Calculated properties

* Cd₃Hg₂Te₅ (Cm, #8), neutral native cadmium interstitial (Cdᵢ), 30-atom supercell: HSE06 computed maximum bandgap in the neighbourhood of the Fermi energy 0.680 eV, computed energy of the lowest unoccupied state relative to the highest occupied state 0.680 eV
* BaCuSn (P6₃/mmc, #194): optPBE-vdW D(E) averaged from about 0.4 eV below to about 0.4 eV above EF 0.725 states/eV per atom
* Ti₂NbRh₃ (P4/mmm, #123), neutral vacant rhodium site (Va_Rh) (14-fold site), 24-atom supercell: r2SCAN average outward displacement of the defect's nearest neighbors -0.043 Å, displacement d_max of the most displaced host atom 0.120 Å
* mitrofanovite Pt₃Te₄ (R3̄m, #166), substitutional rhodium impurity at the platinum site (Rh_Pt) (next to 3 Pt and 3 Te), 8.33% Rh doping: AM05 D(E) averaged from about 0.4 eV below to about 0.4 eV above EF 0.366 states/eV per atom
* Pb₈S₅Se₃ (Pm, #6), neutral vacant lead site (Va_Pb) (site 1 of 8), 32-atom cell, chemical potentials of the pure elements: LDA (remark: doubtful: it includes the strain energy of another functional's geometry) ΔEf 2.56 eV
* TiSi6C7 (Imm2), Ge substituting for Si (site 1 of 3), 8.33% Ge: GFN1-xTB (tight binding) computed maximum bandgap in the neighbourhood of the Fermi energy 0.967 eV, computed energy of the lowest unoccupied state relative to the highest occupied state 0.967 eV
* In₄GaTe₅(010) (Immm, #71), 6.1-Å-thick slab: PBEsol E_vac − EF 4.36 eV
* Ta₃InB₂ (P6₃/mmc, #194), substitutional molybdenum impurity at the tantalum site (Mo_Ta) (3-fold site), 1/18 substitution: vdW-DF3-opt2 D(E) averaged from about 0.4 eV below to about 0.4 eV above EF 0.309 states/eV per atom
* orthorhombic FeS₂: PBEsol Hill shear modulus 140.0 GPa, Hill-averaged Young's modulus 331.0 GPa, νH 0.182, isotropic aggregate VP 8.392 km/s, speed of sound (shear waves, polycrystal) 5.232 km/s, Debye temperature from elastic wave velocities 730.3 K; vs measured: FeS2 (Pa-3): transverse speed of sound = 5.006 km/s (295 K, Voigt-Reuss-Hill average of measured elastic constants); FeS2 (pyrite, Pa-3): shear modulus = 125.7 GPa (single crystal, 298 K), Young's modulus = 299.9 GPa, Poisson's ratio = 0.16, longitudinal speed of sound = 8.021 km/s, Debye temperature = 615 K (from elastic constants, S2 counted as one unit)
* AgAs₂(001) (P2₁/c, #14), 15.4-Å-thick slab: vdW-DF-cx electron affinity χ 4.79 eV
* BaSrMg₁₂Zn₈ (P6̄m2, #187): HSE06 atomic volume 22.1 Å³ per atom
* Mg2MnCl6 (C2/m), sheet, 2 layers: rVV10 me* 1.76 m_0
* BaSrRhGe (R3m, #160), substitutional magnesium impurity at the strontium site (Mg_Sr), 1/7 substitution: rev-vdW-DF2 (remark: doubtful: it includes the strain energy of another functional's geometry) substitution energy E_sub 0.92 eV
* sudovikovite (PtSe₂), substitutional rhenium impurity at the platinum site (Re_Pt), 1/9 substitution: rVV10 D(E) averaged from about 0.4 eV below to about 0.4 eV above EF 0.363 states/eV per atom, spin polarisation near the Fermi level -17.31 %, net spin magnetic moment per cell 2.468 Bohr magnetons, maximum atom-resolved spin moment 1.533 Bohr magnetons
* Cs₃Ag₃As₂ (R3̄m, #166): PBEsol me* 0.40 m_0
* SrBeSbH (P3m1), (11-20) surface, 8.4 Å film: PBEsol IP 4.40 eV
* Sc₆SiS₅(010) (C2/m, #12), 11.0-Å-thick slab: r2SCAN E_vac − EF 2.89 eV
* La₆GeTe₅(010) (C2/m, #12), 13.5-Å-thick slab: PBEsol E_vac − EF 2.96 eV
* SrVO3 (P21/m), (010) surface, 4.0 Å film: LDA electron affinity χ 2.13 eV
* RhNiCu₂(010) (C2/m, #12), 5.1-Å-thick slab: PBEsol D(E) averaged from about 0.2 eV below to about 0.2 eV above EF 1.405 states/eV per atom, spin polarisation near the Fermi level -51.44 %, maximum atom-resolved spin moment 0.569 Bohr magnetons
* Mn₅Si(101̄0) (P6̄2m, #189), 14.7-Å-thick slab: PET-OMat-S (machine-learned potential) surface energy 2.65 J/m2
* Fr₄K₂I₅Cl (P3̄m1, #164): PBEsol c44 9.48 GPa, alloy formation enthalpy from the P3̄m1 parent compounds Fr₂KI₃ and Fr₂KCl₃ 12.10 meV/atom, νH 0.321, isotropic aggregate VP 1.918 km/s, speed of sound (shear waves, polycrystal) 0.985 km/s, Debye temperature from elastic wave velocities 88.99 K
* Ag₂GeSbS₄ (Pmn2₁, #31), substitutional nitrogen impurity at the sulfur site (N_S) (site 2 of 3), 1/16 substitution: HSE06 (remark: doubtful: the cells may differ in a second way, such as a distortion that only some of them made, so their differences needn't come from the stated change) D(E) averaged from about 0.4 eV below to about 0.4 eV above EF 0.106 states/eV per atom
* fergusonite YNbO₄, substitutional tin impurity at the niobium site (Sn_Nb), 1/4 substitution: r2SCAN net spin magnetic moment per cell 1 Bohr magnetons, maximum atom-resolved spin moment 0.252 Bohr magnetons